tetragonal MgAg$_2$SiS$_4$ (space group #82) / r²SCAN+rVV10 / calculated smallest valence-to-conduction band gap at the same k-point: 2.486 eV
orthorhombic BeSiN$_2$, +1.6% biaxial strain parallel to (001) / GGA-PBEsol / total energy per atom referenced to zero strain: 7.428 meV atom⁻¹ / direction-averaged in-plane stress σ$_{ip}$ (positive for tension): 8.645 GPa
rhombohedral BaPdAg$_2$ (space group #166) / BEEF-vdW / average DOS within approximately ±0.2 eV of the Fermi level: 0.502 states/eV per atom / mean Fermi velocity ⟨v$_F$⟩: 5.488 10⁵ m/s / Drude ħω_p (rms average over x, y and z): 4.238 eV / in-plane Drude plasma frequency: 4.762 eV / c-axis Drude plasma frequency: 2.920 eV / ρ × λ (directional average): 18.15 10⁻¹⁶ Ω m²
rhombohedral LiPbNO (space group #160) / SevenNet-l3i5 (machine-learned potential) (remark: without LO-TO splitting) / highest-frequency Γ mode without LO–TO splitting: 494 cm-1
tetragonal ordered Si$_{0.125}$Ge$_{0.875}$ (space group #115) / HSE / atomic volume: 22.6 Å3/atom
low-cristobalite AlPO$_4$ / HSE / calculated E$_{gap}$: 7.49 eV [measured: AlPO4 (phase not stated): optical gap = 8.1 eV]
trigonal Ni$_2$In$_3$ (space group #164) / SCAN / average DOS within approximately ±0.2 eV of the Fermi level: 0.300 states/eV per atom
orthorhombic NbNi$_3$ (space group #69) / LDA / atomic volume: 11.7 Å3/atom [measured: NbNi3 (Pmmn): volume = 12.44 Å³/atom (diffraction)]
tetragonal HfIn$_2$Al (space group #119) / r²SCAN / average DOS within approximately ±0.2 eV of the Fermi level: 0.310 states/eV per atom / mean Fermi velocity ⟨v$_F$⟩: 7.204 10⁵ m/s
cubic MgTiF$_6$ (space group #225) / GGA-PBEsol / ε(0): 6.3
monoclinic Rb$_4$H$_2$O$_2$BrCl (space group #6) / GGA-PBEsol / atomic volume: 24.6 Å3/atom
monoclinic Co$_3$Ni$_2$ (space group #12) / PET-OMat-S (machine-learned potential) / softest optical mode frequency at q = 0 (negative if unstable): 191.9 cm-1
cubic AuNiSb (space group #216) / MACE-MPA-0 (machine-learned potential) / K$_0$: 98 GPa
monoclinic Ag$_2$SrI$_4$ (space group #12) / PET-OMat-S+D3(BJ) (machine-learned potential) / softest optical mode frequency at q = 0 (negative if unstable): 20.67 cm-1
tetragonal ordered K$_{0.5}$Rb$_{0.5}$MgP (space group #99) / N12-SX / calculated smallest valence-to-conduction band gap at the same k-point: 2.466 eV
monoclinic Hf$_4$PdIn (space group #10) / GGA-PBEsol / average DOS within approximately ±0.4 eV of the Fermi level: 0.785 states/eV per atom / frequency of the highest optical mode at Γ in the computed cell: 190.7 cm-1